Relaxed structures from a DFT study of W on Al's site in AlAs (F-43m)

They can include metastable forms and reference structures, such as a clean host or a free molecule. Learned potentials proposed many of the starting structures, and made any amorphous part.

A periodic cell (Al26As27W, charge -1), relaxed in DD-RSH-CAM:
54
Lattice="-8.5181 0 8.5181 0 8.5181 8.5181 -8.5181 8.5181 0" pbc="T T T"
Al -2.845 5.674 2.829
Al -8.517 11.343 2.834
As -7.106 7.088 4.245
As -9.951 9.93 4.245
As -4.268 4.253 4.252
Al -5.689 5.674 5.675
Al -8.528 8.507 5.66
Al -11.367 11.337 5.671
Al -5.691 11.356 5.67
Al -8.515 14.185 5.685
As -7.105 4.252 7.089
As -9.948 7.093 7.09
As -4.26 7.09 7.09
As -12.792 9.93 7.087
As -7.106 9.926 7.09
As -9.951 12.762 7.087
Al -8.526 5.664 8.511
Al -11.377 8.507 8.509
Al -5.676 8.508 8.512
Al -14.204 11.342 8.521
Al -8.527 11.348 8.511
Al -2.852 11.347 8.5
Al -11.35 14.186 8.523
Al -5.7 14.184 8.498
As -9.948 4.252 9.932
As -12.792 7.089 9.931
As -7.107 7.094 9.931
As -15.621 9.93 9.937
As -9.948 9.927 9.931
As -4.26 9.93 9.934
As -12.787 12.775 9.925
As -7.103 12.762 9.935
As -9.91 15.615 9.9
Al -11.367 11.356 11.347
Al -8.539 14.183 11.339
Al -11.346 17 11.333
Al -5.682 5.672 11.355
Al -14.202 8.523 11.353
Al -8.525 8.508 11.362
Al -5.685 11.336 11.352
As -9.948 7.09 12.776
As -12.789 9.948 12.766
As -7.103 9.93 12.778
As -15.629 12.776 12.768
As -9.947 12.776 12.768
As -12.787 15.629 12.769
Al -11.374 8.524 14.182
Al -8.537 11.349 14.184
Al -11.373 14.191 14.183
Al -14.222 17.001 14.209
As -9.961 9.941 15.592
As -12.788 12.775 15.609
As -15.658 15.615 15.642
W -8.531 8.539 17.024

A periodic cell (Al26As27W, charge -3), relaxed in DD-RSH-CAM with forces of up to 0.10 eV/Å left:
54
Lattice="-8.5181 0 8.5181 0 8.5181 8.5181 -8.5181 8.5181 0" pbc="T T T"
Al -2.848 2.851 0.075
As -7.096 7.1 4.224
As -4.257 4.26 4.26
As -9.939 9.936 4.252
Al -8.435 2.853 5.667
Al -5.688 5.686 5.684
Al -2.78 8.37 5.734
Al -8.505 8.511 5.663
Al -11.35 11.345 5.689
As -7.053 4.258 7.124
As -4.261 7.038 7.142
As -9.923 7.094 7.113
As -12.788 9.935 7.098
As -7.081 9.931 7.109
As -9.936 12.782 7.099
Al -8.499 5.659 8.537
Al -11.372 8.512 8.53
Al -5.654 8.502 8.536
Al -8.507 11.371 8.529
Al -14.221 11.292 8.596
Al -11.292 14.206 8.597
As -15.721 9.823 9.839
As -9.806 15.732 9.781
As -12.814 7.103 9.939
As -7.09 12.803 9.947
As -9.914 4.257 9.982
As -7.068 7.078 9.966
As -9.926 9.931 9.955
As -4.24 9.916 9.978
As -12.757 12.747 9.96
Al -11.355 5.688 11.346
Al -14.238 8.594 11.32
Al -16.961 11.292 11.337
Al -8.58 14.259 11.288
Al -11.276 16.95 11.316
Al -8.498 8.501 11.38
Al -11.348 11.337 11.421
Al -5.681 11.339 11.354
Al -14.155 14.159 11.397
As -9.894 7.038 12.772
As -12.746 9.865 12.805
As -7.056 9.916 12.792
As -15.591 12.747 12.795
As -9.895 12.802 12.773
As -12.756 15.632 12.8
Al -14.133 11.336 14.204
Al -11.347 14.162 14.208
Al -16.956 14.204 14.258
Al -14.244 16.948 14.279
As -10.213 10.2 15.329
As -12.783 12.802 15.663
As -15.785 15.733 15.746
W -8.802 8.834 16.758
Al -14.272 14.261 16.973

A periodic cell (Al26As27W, charge -2, net moment 1 μB), relaxed in DD-RSH-CAM:
54
Lattice="-8.5181 0 8.5181 0 8.5181 8.5181 -8.5181 8.5181 0" pbc="T T T"
Al -5.69 8.507 2.829
As -4.262 4.249 4.249
As -7.104 7.08 4.245
As -9.947 9.925 4.239
Al -5.689 5.667 5.681
Al -8.519 8.505 5.658
Al -2.845 8.496 5.66
Al -11.362 11.329 5.672
As -7.099 4.234 7.088
As -9.941 7.091 7.092
As -4.253 7.077 7.094
As -12.798 9.924 7.084
As -7.099 9.932 7.088
As -9.948 12.766 7.08
W -8.551 0.098 8.479
Al -8.522 5.65 8.508
Al -11.376 8.506 8.511
Al -5.668 8.505 8.506
Al -14.205 11.328 8.543
Al -8.521 11.36 8.509
Al -11.322 14.2 8.54
As -9.942 4.232 9.931
As -12.793 7.082 9.924
As -7.102 7.09 9.925
As -9.944 9.932 9.93
As -4.245 9.921 9.933
As -12.78 12.778 9.921
As -7.094 12.768 9.937
As -9.859 15.629 9.866
As -15.6 9.904 9.956
Al -11.354 5.667 11.335
Al -17.009 11.328 11.35
Al -5.68 11.328 11.345
Al -8.545 14.198 11.324
Al -11.317 16.968 11.313
Al -8.524 8.505 11.357
Al -11.37 11.354 11.358
Al -14.192 14.183 11.353
As -9.937 7.076 12.769
As -12.783 9.924 12.765
As -7.096 9.923 12.776
As -15.622 12.777 12.764
As -9.944 12.784 12.765
As -12.782 15.632 12.766
Al -8.542 11.344 14.172
Al -14.191 11.354 14.178
Al -17.011 14.196 14.214
Al -11.369 14.184 14.182
Al -14.24 16.969 14.225
As -10.002 9.953 15.535
As -12.787 12.784 15.609
As -15.694 15.63 15.675
Al -11.369 11.342 17
Al -14.237 14.203 17

A periodic cell (Al26As27W, charge -1, net moment 2 μB), relaxed in DD-RSH-CAM:
54
Lattice="-8.5181 0 8.5181 0 8.5181 8.5181 -8.5181 8.5181 0" pbc="T T T"
Al -5.655 8.499 2.866
Al -8.509 11.35 2.851
As -9.942 9.931 4.25
As -4.258 4.252 4.261
As -7.102 7.089 4.261
Al -5.681 5.673 5.686
Al -8.516 8.517 5.674
Al -2.861 8.493 5.656
Al -11.353 11.341 5.681
Al -8.502 14.205 5.707
As -7.098 4.248 7.1
As -9.939 7.1 7.098
As -4.256 7.086 7.109
As -12.788 9.933 7.09
As -7.092 9.942 7.097
As -9.938 12.775 7.095
W -8.534 0.176 8.498
Al -8.518 5.669 8.518
Al -11.365 8.518 8.519
Al -5.67 8.517 8.521
Al -14.191 11.344 8.531
Al -8.515 11.363 8.521
Al -2.856 11.354 8.511
Al -11.323 14.204 8.537
Al -5.707 14.203 8.507
As -9.938 4.248 9.937
As -12.779 7.089 9.932
As -7.095 7.096 9.939
As -9.941 9.942 9.941
As -4.246 9.929 9.95
As -12.777 12.787 9.932
As -7.094 12.775 9.947
As -9.848 15.637 9.86
As -15.553 9.934 10.016
Al -8.53 14.207 11.334
Al -11.31 16.983 11.319
Al -11.353 5.673 11.353
Al -8.516 8.516 11.362
Al -5.678 11.339 11.359
Al -11.362 11.364 11.366
Al -14.186 14.197 11.367
As -9.929 7.088 12.777
As -12.774 9.938 12.779
As -7.09 9.929 12.788
As -15.618 12.79 12.779
As -9.936 12.795 12.775
As -12.777 15.649 12.778
Al -14.186 11.364 14.193
Al -8.522 11.358 14.176
Al -11.365 14.2 14.189
Al -14.239 16.985 14.24
As -10.027 9.975 15.515
As -12.777 12.794 15.62
As -15.695 15.632 15.701

A periodic cell (Al26As27W, charge -1, net moment 4 μB), relaxed in DD-RSH-CAM:
54
Lattice="-8.5181 0 8.5181 0 8.5181 8.5181 -8.5181 8.5181 0" pbc="T T T"
As -9.929 9.943 4.247
As -4.258 4.262 4.26
As -7.098 7.098 4.25
Al -8.539 2.855 5.685
Al -5.677 5.688 5.682
Al -8.513 8.516 5.671
Al -11.363 11.338 5.676
Al -8.517 14.186 5.682
As -7.097 4.268 7.098
As -9.938 7.108 7.098
As -4.244 7.101 7.099
As -12.795 9.941 7.108
As -7.095 9.94 7.098
As -9.944 12.765 7.09
W -8.52 0.017 8.517
Al -11.345 2.853 8.495
Al -5.69 2.851 8.542
Al -8.517 5.682 8.519
Al -11.368 8.516 8.523
Al -5.666 8.517 8.515
Al -8.517 11.358 8.519
Al -11.347 14.189 8.521
Al -5.688 14.189 8.515
As -9.938 4.269 9.94
As -12.793 7.101 9.937
As -7.096 7.109 9.939
As -9.94 9.94 9.939
As -4.24 9.943 9.929
As -12.776 12.784 9.937
As -7.091 12.767 9.946
As -9.928 15.56 9.939
As -15.578 9.982 9.986
Al -11.332 17.021 11.337
Al -11.358 5.688 11.355
Al -14.208 8.534 11.352
Al -8.52 8.517 11.367
Al -5.672 11.339 11.361
Al -17.015 11.371 11.352
Al -11.366 11.355 11.369
Al -14.194 14.194 11.359
Al -8.519 14.185 11.356
As -9.937 7.099 12.786
As -12.776 9.926 12.778
As -7.106 9.944 12.792
As -15.615 12.784 12.777
As -9.94 12.784 12.777
As -12.776 15.632 12.778
Al -11.343 8.535 14.205
Al -14.186 11.355 14.187
Al -11.358 14.192 14.197
Al -14.221 17.02 14.219
As -9.978 9.988 15.567
As -12.778 12.783 15.617
As -15.625 15.559 15.616

A periodic cell (Al26As27W, net moment 1 μB), relaxed in DD-RSH-CAM:
54
Lattice="-8.5181 0 8.5181 0 8.5181 8.5181 -8.5181 8.5181 0" pbc="T T T"
Al -2.839 2.842 0.003
Al -2.835 0.007 2.834
Al -0.018 2.852 2.843
Al -8.512 5.676 2.837
As -7.098 7.109 4.249
As -4.261 4.266 4.257
As -9.937 9.943 4.257
Al -2.839 2.839 5.673
Al -8.509 2.85 5.672
Al -11.358 5.688 5.673
Al -5.681 5.688 5.673
Al -0.014 5.677 5.675
Al -8.517 8.52 5.675
Al -5.682 11.365 5.682
As -7.099 4.275 7.094
As -9.942 7.11 7.095
As -4.261 7.105 7.093
As -12.779 9.947 7.091
As -7.099 9.942 7.097
As -9.94 12.778 7.095
W -8.517 0.009 8.513
Al -5.686 2.84 8.507
Al -8.521 5.688 8.515
Al -2.849 5.667 8.51
Al -11.365 8.522 8.515
Al -5.675 8.522 8.516
Al -8.519 11.358 8.517
Al -5.669 14.181 8.52
As -9.944 4.276 9.935
As -12.781 7.105 9.937
As -7.099 7.109 9.935
As -9.941 9.942 9.934
As -4.262 9.947 9.939
As -12.793 12.779 9.931
As -7.1 12.78 9.937
As -9.935 15.618 9.916
As -15.623 9.943 9.95
Al -11.359 11.366 11.347
Al -11.36 5.688 11.358
Al -5.682 5.688 11.356
Al -14.184 8.528 11.366
Al -8.522 8.521 11.357
Al -5.683 11.357 11.358
As -9.944 7.11 12.779
As -7.104 9.944 12.774
As -12.779 9.966 12.774
As -15.62 12.784 12.775
As -9.94 12.783 12.774
As -12.78 15.639 12.775
Al -11.374 8.529 14.184
Al -5.689 8.524 14.198
As -9.94 9.944 15.601
As -12.766 12.779 15.612
As -15.622 15.611 15.634

A periodic cell (Al26As27W, net moment 3 μB), relaxed in DD-RSH-CAM:
54
Lattice="-8.5181 0 8.5181 0 8.5181 8.5181 -8.5181 8.5181 0" pbc="T T T"
Al -2.845 0.016 2.841
Al -5.682 2.846 2.835
Al -8.51 5.687 2.848
Al -8.515 11.356 2.846
Al -5.648 8.502 2.87
As -4.263 4.27 4.256
As -7.095 7.104 4.266
As -9.941 9.946 4.262
Al -2.874 8.505 5.644
Al -5.679 0.018 5.673
Al -2.84 2.85 5.677
Al -11.355 5.679 5.679
Al -5.691 5.671 5.687
Al -8.517 8.522 5.678
As -7.111 4.248 7.104
As -9.942 7.109 7.097
As -4.271 7.104 7.092
As -12.775 9.947 7.094
As -7.103 9.952 7.096
As -9.941 12.794 7.095
W -8.531 0.065 8.504
Al -14.189 5.688 8.528
Al -8.521 5.683 8.514
Al -2.847 5.692 8.508
Al -11.36 8.524 8.52
Al -5.683 8.524 8.511
Al -14.196 11.352 8.52
Al -8.52 11.371 8.516
Al -2.852 11.359 8.508
As -9.931 4.247 9.925
As -12.767 7.101 9.943
As -7.1 7.107 9.933
As -4.265 9.946 9.934
As -9.939 9.952 9.933
As -12.781 12.785 9.932
As -7.099 12.792 9.938
As -9.934 15.617 9.946
As -15.557 9.917 10.003
Al -11.347 5.67 11.347
Al -5.685 5.681 11.352
Al -8.523 8.523 11.351
Al -11.361 11.361 11.358
As -9.944 7.106 12.766
As -12.779 9.949 12.774
As -7.102 9.946 12.769
As -15.618 12.785 12.778
As -9.94 12.787 12.771
As -12.78 15.623 12.776
Al -8.528 5.69 14.187
Al -14.193 11.36 14.195
Al -8.528 11.361 14.179
As -10.017 9.948 15.531
As -12.78 12.789 15.616
As -15.61 15.616 15.617

A periodic cell (Al26As27W, charge +1, net moment 2 μB), relaxed in DD-RSH-CAM:
54
Lattice="-8.5181 0 8.5181 0 8.5181 8.5181 -8.5181 8.5181 0" pbc="T T T"
Al -2.844 2.848 0.035
Al -5.646 5.649 0.03
Al -0.036 2.852 2.845
Al -2.849 5.68 2.849
Al -2.859 0.047 2.857
Al -8.492 5.649 2.873
Al -5.659 8.508 2.859
As -4.259 4.253 4.259
As -7.097 7.108 4.264
As -9.933 9.942 4.273
Al -0.031 5.652 5.647
Al -5.661 0.047 5.66
Al -8.488 2.849 5.675
Al -11.352 5.682 5.685
Al -5.671 5.679 5.668
Al -8.519 8.512 5.689
Al -2.856 8.507 5.665
Al -11.354 11.36 5.682
Al -5.686 11.351 5.686
As -7.095 4.281 7.092
As -9.937 7.097 7.1
As -4.268 7.107 7.094
As -12.763 9.942 7.103
As -7.098 9.936 7.098
As -9.931 12.775 7.106
Al -5.672 2.852 8.481
Al -8.518 5.682 8.519
Al -2.873 5.651 8.485
Al -11.349 8.512 8.518
Al -5.688 8.512 8.519
Al -8.518 11.341 8.519
W -8.513 16.979 8.525
As -9.944 4.282 9.943
As -12.772 7.108 9.941
As -7.099 7.097 9.937
As -15.625 9.941 9.928
As -9.939 9.936 9.938
As -4.276 9.944 9.934
As -12.788 12.767 9.944
As -7.107 12.776 9.932
As -9.965 15.593 9.961
Al -8.518 8.512 11.349
Al -5.685 5.682 11.353
Al -11.351 11.35 11.352
Al -5.684 11.362 11.356
As -9.942 7.109 12.771
As -7.105 9.943 12.764
As -12.776 9.959 12.78
As -15.613 12.767 12.767
As -9.945 12.766 12.79
As -12.777 15.623 12.777
As -9.924 9.934 15.633
As -12.765 12.765 15.611
As -15.592 15.593 15.593
